First-principles data

At the RPBE+D3 level, a sheet of BiSbSe3 (space group R3m) (1 layer) (remark: doubtful) shows an ionization potential of 5.58 eV.

According to DFT (r2SCAN), a HfTiS4(010) slab (space group Cmmm, orthorhombic) (film thickness 8.4 Å) has an ionization potential of 6.56 eV.

At the DFT (PBE) level, a two-dimensional crystal of Bi2Sb2S3Te3 shows an ionization potential of 5.50 eV.

At the PBE+D3 level, a Ga2AlAs3(11-20) slab (space group P3m1, trigonal) (film thickness 10.1 Å) shows an ionization potential of 5.06 eV.

At the PBE+D3 level, a two-dimensional crystal of Sb4Se3Te3 (remark: doubtful) shows an ionization potential of 5.00 eV.

According to DFT (PBEsol), the (10-10) surface of hexagonal diamond Sn (space group P63/mmc) (4.0 Å film, hydrogen-capped) has an ionization potential of 4.85 eV.

At the DFT (PBE) level, the (001) surface of RbBSe3 (space group P21/c) (8.9 Å film) shows an ionization potential of 4.29 eV.

At the DFT (PBEsol) level, a ScAlO3(11-20) slab (space group R3c, rhombohedral) (film thickness 5.1 Å) shows an ionization potential of 6.48 eV.

According to HSE06@PBE, the (10-10) surface of SiGe (space group P63mc) (10.2 Å film, hydrogen-capped) has an ionization potential of 4.74 eV.

At the DFT (PBE) level, a sheet of SnPt2S3Se3 (remark: doubtful) shows an ionization potential of 5.65 eV.

At the DFT (PBE) level, the (100) surface of LaSbTe (space group P4/nmm) (4.4 Å film) shows an ionization potential of 4.89 eV.

According to PBE+D3, the (100) surface of SrI2 (space group Pnma) (12.6 Å film) has an ionization potential of 6.31 eV.

According to DFT (r2SCAN), a wurtzite CdSe(10-10) slab (film thickness 7.4 Å) has an ionization potential of 5.92 eV. In the lab, CdSe (P63mc) shows an ionisation energy of 6.62 eV (photoemission).

According to HSE06@PBE, a SnSiO4(010) slab (space group Cmmm, orthorhombic) (film thickness 9.7 Å) has an ionization potential of 8.28 eV.

According to DFT (PBEsol), the (010) surface of NaLiAl2O4 (space group C2/m) (4.3 Å film) has an ionization potential of 4.97 eV.

At the DFT (r2SCAN) level, a Sc2InN3(10-10) slab (space group P-3m1, trigonal) (film thickness 11.2 Å) shows an ionization potential of 3.71 eV.

At the DFT (PBE) level, a CdZn3S2Se2(11-20) slab (space group P3m1, trigonal) (film thickness 6.0 Å) shows an ionization potential of 5.93 eV.

According to PBE+D3(BJ), a sheet of CdI2-type MgBr2 (space group P-3m1) (4 layers) has an ionization potential of 7.28 eV.

According to DFT (LDA), a two-dimensional crystal of orthorhombic SnSe (space group Pnma, orthorhombic) (3-layer slab) has an ionization potential of 4.65 eV. As measured, SnSe (orthorhombic (GeS-type, Pnma)) has an ionisation energy of 4.92 eV ((100) face, XPS secondary cut-off).

According to DFT (PBEsol), a HfTiO4(100) slab (space group C2/m, monoclinic) (film thickness 15.2 Å) has an ionization potential of 6.00 eV.

According to HSE06@PBE, a two-dimensional crystal of Mo2S3Te (space group Cm, monoclinic) (2-layer slab) (remark: doubtful) has an ionization potential of 6.08 eV.

At the DFT (PBE) level, a slab model of the (010) surface of Ga2AlNP2 (film thickness ~7 Å, plane indexed on the ordered lattice, As replacing the outermost P atoms) shows an ionization potential of 5.42 eV.

At the DFT (LDA) level, a ScAlN2(11-20) slab (space group P3m1, trigonal) (film thickness 8.3 Å) shows an ionization potential of 4.41 eV.

According to r2SCAN+D4, a two-dimensional crystal of Sb2Se2Te (space group R-3m, rhombohedral) (2-layer slab) has an ionization potential of 5.40 eV.

According to r2SCAN+D3(BJ), a sheet of Sb2S3 (space group Pnma) (1 layer) has an ionization potential of 5.55 eV.

According to DFT (LDA), a LiInTe2(11-20) slab (space group P3m1, trigonal) (film thickness 4.5 Å) has an ionization potential of 5.76 eV.

According to DFT (PBEsol), an YCuTe2(11-20) slab (space group P3m1, trigonal) (film thickness 4.3 Å) has an ionization potential of 5.06 eV.

At the DFT (LDA) level, a monoclinic HfO2(010) slab (space group P2_1/c, monoclinic) (film thickness 10.3 Å) shows an ionization potential of 3.97 eV.

According to DFT (PBE), a wurtzite ZnTe(11-20) slab (film thickness 6.5 Å) has an ionization potential of 5.49 eV. Experiment gives ZnTe (cubic) an ionisation energy of 5.76 eV (298 K, photoelectric threshold).

At the HSE06@PBE level, a slab model of the (11-20) surface of CdHgTe2 (slab thickness ca. 7 Å, Miller indices {110} in the underlying cubic lattice, Se substitution at the outermost Te positions) shows an ionization potential of 5.90 eV.

At the hybrid DFT (HSE06) level, a GaInN2(10-10) slab (space group R-3m, rhombohedral) (film thickness 5.4 Å) shows an ionization potential of 4.85 eV.

According to vdW-DF2, the neutral selenium vacancy (V_Se) in a sheet of Mo3Se2S4 (cell size N_atoms = 36) has an ionization potential of 5.74 eV.